With PBEsol+DMFT at 600 K, we obtain for Tl2NiMnO6 (R3) (double counting: following, kelvin: 600) a percentage of magnetic-ion-derived states at the poorer edge of the DMFT gap Eg, reported as 0 if Eg is zero or set by a wide band of 40 %.

With the Bethe-Salpeter equation (on r2SCAN's bands), we obtain for hexagonal BN (gap: G0W0) a Bethe-Salpeter binding energy Eb of the first singlet exciton of 0.484 eV, an energy of the first bright exciton relative to the lowest singlet exciton of 11 meV, an energy of the first non-dark singlet exciton relative to the lowest singlet of 11 meV, a total oscillator strength of the first bright excitonic transition of 10.31 per nm³, a polarization-maximized oscillator strength of the lowest bright excitonic transition of 15.5 per nm³ and a singlet–triplet exchange splitting of the lowest exciton of 44.1 meV. Measurements on it find an exciton binding energy of 130 meV (hexagonal).

With scattering in proportion to the density of states in r2SCAN with spin-orbit coupling, we obtain for CuNdOTe (P4/nmm) (temperature: 600, doping: 20) an n-type Seebeck coefficient S (n = 10²⁰ cm⁻³, T = 600 K, scattering rate ∝ DOS) of -275 uV/K and a p-type Seebeck coefficient S (10²⁰ cm⁻³, 600 K, DOS-proportional scattering) of 110 uV/K.

With PBEsol, we obtain for Zn2HgOs (I4/mmm) a calculated VBM–CBM gap of 0.00 eV.

With PBE, we obtain for Bi3Pt2Li (P-4m2) a formation energy per atom of -0.31 eV atom⁻¹.

With r2SCANh, we obtain for Y3CuO6 (P-1) a magnetic moment per atom of 0.00 Bohr magnetons per atom.

With PBE, we obtain for ZnHf2C (P63/mmc) a ρ of 10.90 g cm⁻³, a ΔE vs. competing phases of 61 meV per atom, a cohesive energy Ec of 5.98 eV atom⁻¹ and a N(EF) of 0.56 per eV per atom.

With r2SCAN+rVV10, we obtain for LuSbO3 (R-3) a formation energy per atom of -2.61 eV atom⁻¹.

Calculations on TaTiTlSe4 (P3m1) with PBEsol yield an electrical resistivity due to phonon scattering at room temperature along the least resistive direction of 68.51 μΩ·cm, an electrical resistivity anisotropy ratio (max/min) of 22.97 and an electrical resistivity of a square nanowire 8 nm wide at room temperature of 85.6 μΩ·cm.

With r2SCAN, we obtain for Li2Sb (P-62c) a formation energy per atom of -0.67 eV atom⁻¹.

With a calculation of effective masses (r2SCAN on HSE06's structure, without spin-orbit coupling), we obtain for NaSrP (P-62m) a minimum eigenvalue of the hole effective-mass tensor of 0.22 m₀, a hole effective mass in the heaviest direction of 1.67 m₀, a vertical energy spacing from the valence band edge to the next band below of 0.24 eV, a closest approach in energy of the next band to the lowest conduction band in the vicinity of the CBM of 0.13 eV, a closest approach in energy of the top valence band to the next lower band around the VBM of 0.16 eV and a larger of the average electron and hole effective masses in r2SCAN of 0.53 m₀.

With r2SCAN, we obtain for V3Re4Si (R-3m) a ρ of 14.14 g cm⁻³, a ΔE vs. competing phases of -2 meV per atom, a cohesive energy Ec of 6.52 eV atom⁻¹ and a N(EF) of 0.59 per eV per atom.

With HSE06, we obtain for Mo2Li2O7 (C2/m) a calculated VBM–CBM gap of 4.23 eV.

Calculations on Mo2Ho2C3 (C2/m) with r2SCAN yield a V/N of 14.7 Å³ per atom. In the lab, it shows a volume of 14.50 Å³/atom (diffraction).

With HSE06, we obtain for MoKO3F (P-6m2) a formation energy per atom of -2.14 eV atom⁻¹.

With HSE06, we obtain for InAlTeO6 (R3) a calculated VBM–CBM gap of 3.87 eV.

With r2SCAN, we obtain for Al3Sc5 (P63/mcm) a V/N of 22.0 Å³ per atom.

With r2SCAN, we obtain for ramsdellite TiO2 (Pnma) an electronic contribution to the dielectric constant of 5.73, a lowest optical phonon frequency at Γ of 58 cm-1, a highest optical phonon frequency for q → 0 including the nonanalytic term of 864 cm-1 and a mean polar phonon frequency of 201 cm-1. Experimentally, TiO2 (rutile, P42/mnm) has an electronic permittivity of 7.37 (weighted mean over directions).

With r2SCAN, we obtain for ScLiS2 (R-3m) a ρ of 2.68 g cm⁻³ and a ΔE vs. competing phases of -87 meV per atom.

Calculations on orthorhombic As2O5 with r2SCAN yield a calculated VBM–CBM gap of 2.51 eV.

With r2SCAN, we obtain for Ca2K2NF3 (R-3m) a V/N of 16.8 Å³ per atom.

Calculations on CsAgO2H2 (C2) with r2SCAN yield a formation energy per atom of -1.00 eV atom⁻¹.

Calculations on Pt2H (Cm) (nonmagnetic calculation) with r2SCAN+rVV10 yield a formation energy per atom of 0.05 eV atom⁻¹.

With r2SCAN, we obtain for AlKF4 (Cm) a calculated VBM–CBM gap of 8.04 eV.